Calculated properties

compound	space group	system	functional	remark	result	measured
AuSn2Bi	P21/m	-	GGA-PBEsol	-	atomic volume 24.9 Å³ per atom	-
Ni2In	Pnma, No. 62	-	AM05	-	average DOS within approximately ±0.4 eV of the Fermi level 0.808 states/eV per atom	-
GeSi4C	Imm2, No. 44	+0.8% [010] uniaxial strain	GGA-PBEsol	-	average DOS within approximately ±0.2 eV of the Fermi level 0.044 states/eV per atom; strain energy 0.626 meV per atom; tension-positive uniaxial stress 1.575 GPa	-
BaMnZnF6	P312, No. 149	-	GGA-PBEsol	-	magnetic moment 0.56 Bohr magnetons per atom	-
α-NiMoO4	-	(001) biaxial strain, ε = +2.4%	r²SCAN	-	orientationally averaged effective hole mass (harmonic average) 1.382 m0; maximum local spin moment 1.673 μB; strain energy 8.420 meV per atom; average of the two in-plane principal stresses (tension taken as positive) 4.403 GPa	unstrained NiMoO4 (C2/m): ordered moment 1.45 μB (for Ni, 1.5 K, neutron powder diffraction)
TiNiAgAl	F-43m, No. 216	-	HSE	-	average DOS within approximately ±0.2 eV of the Fermi level 0.368 states/eV per atom; mean Fermi speed 3.404 10⁵ m/s; GH 33.92 GPa; VRH-averaged elastic modulus E 93.98 GPa; elastic stiffness c11 215.2 GPa; elastic stiffness c12 64.01 GPa	-
ZrMo2Se8	P-3m1, No. 164	-	rVV10	-	formation enthalpy -0.27 eV per atom	-
SrCuSeF	P4/nmm, No. 129	(001) biaxial strain, ε = -0.75%	r²SCAN	-	out-of-plane strain ε⊥ for the (001) orientation 0.863 %	-
Mg2GeSiO6	Cc	-	GGA-PBEsol	-	CBM effective mass 0.41 m0	-
RbNaSc2S4	P-6m2	-	PET-MAD-S 1.6+D3(BJ) (machine-learned potential)	-	GH 33.47 GPa; VRH-averaged elastic modulus E 83.38 GPa; elastic stiffness c11 108.9 GPa; elastic stiffness c12 31.32 GPa; elastic stiffness c13 26.64 GPa; elastic stiffness c33 104.8 GPa	-
V7Mo2	C2/m, No. 12	-	r²SCAN	-	lattice parameter along the a axis 9.510 angstrom; lattice constant b 3.028 angstrom; c lattice constant 9.072 angstrom; D_calc 7.333 g/cm^3; average nearest-neighbor distance 2.591 angstrom; ∠(a, c) of the conventional cell 108.1 deg	-
NaLi2AcP2	P-3m1	+1.6% uniaxial strain along [0001]	r²SCAN	-	optical transition energy (median) 4.353 eV	-
BeSe2	Pnnm, No. 58	-	GFN1-xTB (tight binding)	-	atomic volume 17.2 Å³ per atom	-
TeI4	I41/amd, No. 141	+2.25% [001] uniaxial strain	PET-MAD-S 1.6+D3(BJ) (machine-learned potential)	-	atomic volume 42.5 Å³ per atom	-
LaCo	P63/mmc, No. 194	(0001) biaxial strain, ε = -0.5%	PBEsol+SOC	doubtful	magnetic moment 0.26 Bohr magnetons per atom	-
ZrPt5Ag2	I4/mmm, No. 139	keeping the ZrPt5Cu2 lattice	r²SCAN	-	elastic stiffness c33 369.9 GPa; elastic stiffness c44 163.9 GPa; Poisson's ratio (Voigt–Reuss–Hill average) 0.366; aggregate compressional wave velocity VP 4.901 km s⁻¹; transverse acoustic velocity vT in polycrystalline form 2.252 km s⁻¹; θD from the mean sound velocity 307.2 K	-
MoMn2Al5	I4/mmm, No. 139	-4.5% [100] uniaxial strain	optB86b-vdW	-	magnetic moment 0.55 Bohr magnetons per atom	-
C10H18	P21/c, No. 14	-	HSE06+D3	-	calculated Eg (direct) 7.540 eV	-
NaAuTeSe2	C2/c, No. 15	-	HSE	doubtful: it includes the strain energy of another functional's geometry	formation enthalpy -0.39 eV per atom	-
LaLi3Al2	P6/mmm, No. 191	-	GGA-PBEsol	-	lowest q = 0 optical phonon frequency ν_opt (minus sign if imaginary) 80.53 1/cm	-
ZrWCoSi2	I-4m2, No. 119	(001) biaxial strain, ε = +1.5%	rMS-RPBEl	-	calculated bandgap 0.00 eV	-
ordered Mg0.5Zn0.5CuO2	C2, No. 5	-	r²SCAN-L	-	calculated bandgap 0.00 eV	-
Ba2IrO4	I4/mmm	+0.8% biaxial strain in the (100) plane	GGA-PBEsol	-	atomic volume 15.1 Å³ per atom	-
URhSi5	P4/mmm, No. 123	-	GGA-PBEsol	-	average DOS within approximately ±0.2 eV of the Fermi level 0.843 states/eV per atom	-